First-principles data

crystal	space group	case	functional	mean atomic volume [Å³ per atom]	experiment
Al₅P₂As₃	R3m, no. 160	-	MACE-MPA-0+D3(BJ) (machine-learned potential)	21.7	-
bct elemental tin	I4/mmm, no. 139	-	PBEsol	26.4	volume = 29.51 Å³/atom (diffraction)
Mo₃ZrN₄	Cmmm, no. 65	-	LDA	10.1	-
Pb₂SrTeO₆	Fm3̄m, no. 225	-	PBEsol	15.2	-
Ti₄Si₃Ge	P2/m, no. 10	-	PBEsol	14.5	-
Ti₂Si	R3̄m, no. 166	-	rev-vdW-DF2	17.3	-
ZnSnCd₂O₄	Amm2, no. 38	at p = 2 GPa	PBE+D3(BJ)	13.6	-
MnTbGe	Pnma, no. 62	-	PBE	19.5	-